A film, in (101) orientation, of CaGe3 (approx. thickness 13 Å, Si instead of the outermost Ge) was studied in r2SCAN meta-GGA, where its calculated band gap equals 0.0 eV.
a (100)-oriented In4AlAs5 surface (I-4) (19.0-Å-thick slab) was studied in N12-SX, where its calculated band gap equals 1.5 eV.
A (010) film of CaY2Te3 (about 9 Å thick, with Mg for the outermost Ca) was studied in r2SCAN meta-GGA, where its calculated band gap equals 0.0 eV.
SnPtS2Te2 (Imm2) was studied in HSE06 hybrid DFT (remark: doubtful), where its calculated band gap equals 0.2 eV.
ScPd3Au3 (R-3) was studied in HSE06 hybrid DFT, where its calculated band gap equals 0.0 eV.
Within HSE06 hybrid DFT, Sc5SiSe4 (I4/m) is found to have a calculated band gap of 0.0 eV.
Within PBEsol+DMFT, a (010)-oriented TaMn2B4 surface (Immm) (4.7-Å-thick slab) is found to have a calculated band gap of 0.0 eV.
Within HSE06 hybrid DFT, a (010)-oriented CeRuSn surface (C2/m) (9.5-Å-thick slab) is found to have a calculated band gap of 0.0 eV.
Within r2SCAN meta-GGA, LuAgTe2 (P-421m) is found to have a calculated band gap of 1.1 eV.
Within DFT-LDA, a (11-20)-oriented Ba2AuCu surface (R3m) (6.8-Å-thick slab) is found to have a calculated band gap of 0.0 eV.
A sheet of TiSn4S9Se (Cm) (2 layers) was studied in HSE06+D3(BJ) (remark: doubtful: differences from other cells or methods may come from unequal k-meshes, smearings or other settings), where its calculated band gap equals 1.1 eV.
Within r²SCAN50, Sr3CoC3N3 (P63/m) is found to have a calculated band gap of 3.8 eV.
Within r2SCAN meta-GGA, a (010)-oriented Cd2HgTe3 surface (Imm2) (6.9-Å-thick slab) is found to have a calculated band gap of 1.5 eV.
TiSiSb (P4/nmm) was studied in PBEsol+DMFT, where its calculated band gap equals 0.0 eV.
BaAu2P4 (Fddd) was studied in HSE06 hybrid DFT, where its calculated band gap equals 0.8 eV.
Within HSE06 hybrid DFT, a (001)-oriented GdNbO4 surface (P2/c) (10.6-Å-thick slab) is found to have a calculated band gap of 5.1 eV. Experimentally, bulk GdNbO4 (monoclinic fergusonite, C2/c) has a band gap of 4.93 eV (powder, UV-vis diffuse reflectance).
Within HSE06 hybrid DFT, TiVO3 (P21/m) is found to have a calculated band gap of 0.0 eV.
Within r2SCAN meta-GGA, a (11-20)-oriented MgPb2S3 surface (P-3m1) (12.0-Å-thick slab) (remark: doubtful: the cells may differ in a second way, such as a distortion that only some of them made, so their differences needn't come from the stated change) is found to have a calculated band gap of 1.9 eV.
Ba2PtSi (Amm2) was studied in optB86b-vdW, where its calculated band gap equals 0.0 eV.
a (110)-oriented MgTi4Rh5 surface (P4/mmm) (6.6-Å-thick slab) was studied in HSE06 hybrid DFT, where its calculated band gap equals 0.0 eV.
A sheet of TeSe2 (C2/m) (4 layers) was studied in HSE06+D3, where its calculated band gap equals 1.4 eV.
a (100)-oriented Ba2InTe4 surface (P21/m) (7.8-Å-thick slab) was studied in SCAN+rVV10, where its calculated band gap equals 0.0 eV.
Be3HgTe3S (R3m) was studied in DD-r²SCANH, where its calculated band gap equals 1.8 eV.
Within HSE06 hybrid DFT, CuTeSe (P213) is found to have a calculated band gap of 0.0 eV. In the lab, CuTeSe (phase not stated) shows a band gap of 0 eV (a metal, no gap).